rhombohedral In4 Pd3 Pt1 [R3, #146], Cu at the Pd position, 1 of 12 replaced by GGA-PBEsol -> substitution energy 1.10 eV
tetragonal Al2 Mg1 O4 [I4₁/amd, #141], Se at the Mg position, 1 of 4 replaced by HSE (remark: doubtful: it includes the strain energy of another functional's geometry) -> substitution energy 8.55 eV
chalcopyrite ZnSnAs₂, Pb at the Zn position, 1 of 8 replaced by r²SCAN+SOC (remark: doubtful: it includes the strain energy of another functional's geometry) -> substitution energy 2.13 eV
trigonal Ga3 Pd1 Rh2 Sc3 [P31m, #157], neutral antisite Ga on the Rh sublattice, pure-element reservoirs, 27-atom supercell by vdW-DF3-opt2 (remark: doubtful: it includes the strain energy of another functional's geometry) -> formation energy 0.60 eV
trigonal As2 Ga6 P1 Sb3 [P3m1, #156], neutral antisite Sb on the As sublattice (site 1 of 2), pure-element reservoirs, 36-atom supercell by PET-OMat-S (machine-learned potential) -> formation energy 0.33 eV
MnAu4Al2 [I4/mmm], neutral Al vacancy, 28-atom cell by GGA-PBEsol (remark: doubtful) -> net spin moment of the cell 0.335 μB
Hg2Al5In3Sb8Te2 [Pm] by N12 -> formation energy -0.04 eV/atom
monoclinic Cd1 Mg1 S1 Se1 [Cm, #8], (010) face, 6.3 Å thick by LDA (remark: doubtful: it includes the strain energy of another functional's geometry) -> surface energy 0.54 J/m2
CoIn2Cu2 [Fmmm] by GGA-PBEsol -> volume 15.8 Å³/atom
FeB-type ZrGe, (001) face, 5.4 Å thick by LDA -> density of states within about 0.2 eV of the Fermi level 0.560 states/eV per atom
monoclinic Br6 Cu1 Ru1 [C2/m, #12] by mBEEF -> density of states within about 0.2 eV of the Fermi level 0.535 states/eV per atom, spin polarisation near the Fermi level -2.40 %, largest spin moment on one atom 1.376 μB
Ge1 Ni6 Zn2, (101̄0)-oriented film, ca. 12 Å thick, in the ordered crystal's own setting, outermost Ni sites occupied by Au by AM05 -> work function 5.01 eV
trigonal In3 Pt2 [P3̄m1, #164], Cr at the In position (6-fold site), 1 of 18 replaced by r²SCAN -> density of states within about 0.4 eV of the Fermi level 0.261 states/eV per atom, spin polarisation near the Fermi level 14.65 %, net spin moment of the cell 4.13 μB, largest spin moment on one atom 3.780 μB
orthorhombic Cu1 O3 Sr2 [Immm, #71] by TM (remark: doubtful: a missing or small moment may come from starting with too little spin, or none) -> calculated band gap 0.00 eV; vs expt.: band gap 1.5 eV (single-chain cuprate)
orthorhombic K2 Pd1 S2 [Cmc2₁, #36], (010) face, 17.2 Å thick by HSE -> calculated smallest direct gap 1.826 eV
RhZn [Pm-3m], (110) surface, 18.9 Å film by r²SCAN+SOC -> calculated band gap 0.00 eV
tetragonal Cu2 Ge4 V1 Zr1 [P4mm, #99] by r²SCAN -> density of states within about 0.4 eV of the Fermi level 0.302 states/eV per atom
Sr2Pd2Zn3 [C2/m] by GGA-PBEsol -> density of states within about 0.2 eV of the Fermi level 0.430 states/eV per atom, shear modulus (Hill average) 25.88 GPa, Young's modulus (Hill average) 67.77 GPa, Poisson's ratio (Hill average) 0.309, longitudinal speed of sound in a polycrystal 3.783 km/s, transverse speed of sound in a polycrystal 1.988 km/s
BaCu6As2 [P4/mmm], P substituting for As, 1 in 8 by vdW-DF2 -> density of states within about 0.4 eV of the Fermi level 0.280 states/eV per atom
cubic Co3 Pd1 V12 [Fm3̄, #202] by GGA-PBEsol -> volume 12.4 Å³/atom
Cs2K2CdAs2 [R-3m] by GGA-PBEsol (remark: doubtful) -> static dielectric constant 8.8
tetragonal Pd2 Si2 Zr1 [I4/mmm, #139] by AM05 -> calculated band gap 0.00 eV
Ca6SeTe5 [C2/m], (010) surface, 13.2 Å film by GGA-PBEsol -> surface energy 0.66 J/m2
Magnéli phase Ti₆O₁₁ by HSE (remark: doubtful: it includes the strain energy of another functional's geometry) -> formation energy -3.16 eV/atom; vs expt.: formation enthalpy -5248.1 kJ/mol (298 K)